Calculated properties

We ran optPBE-vdW on Al1 Cu1 Pt1 Rh1 (P4_2/mmc) and found that its density of states within about 0.2 eV of the Fermi level is 0.508 states/eV per atom.
When Mo1 Pt1 Ru1 W1 (Pmmm) is calculated with GGA-PBEsol, the Poisson's ratio (Hill average) is 0.267, the longitudinal speed of sound in a polycrystal is 5.854 km/s, the transverse speed of sound in a polycrystal is 3.302 km/s and the elastic Debye temperature is 446.9 K.
We ran r²SCAN on Bi2 Ca1 Mg2 (P-3m1) (at 0.5 GPa) and found that its lowest optical phonon at the zone centre (negative if imaginary) is 59.45 cm⁻¹, its mean lattice thermal conductivity at 300 K is 5.339 W/(m K), its lattice thermal conductivity across the c axis at 300 K is 5.330 W/(m K), its lattice thermal conductivity along the c axis at 300 K is 5.358 W/(m K) and its mean lattice thermal conductivity at 300 K with a single isotope of each element is 5.370 W/(m K). In the lab, Bi2 Ca1 Mg2 (P-3m1) at ambient pressure shows a thermal conductivity of 2.91 W/(m K) (polycrystal, 295 K, less the electrons' part, measured total less Wiedemann-Franz electronic part). In the lab, Bi2 Ca1 Mg2 (P-3m1) at ambient pressure shows a thermal conductivity of 2.9 W/(m K) (polycrystal, 302 K, less the electrons' part).
When Cu3 Ir4 Pb2 (P-3m1) is calculated with HISS, the density of states within about 0.2 eV of the Fermi level is 0.379 states/eV per atom.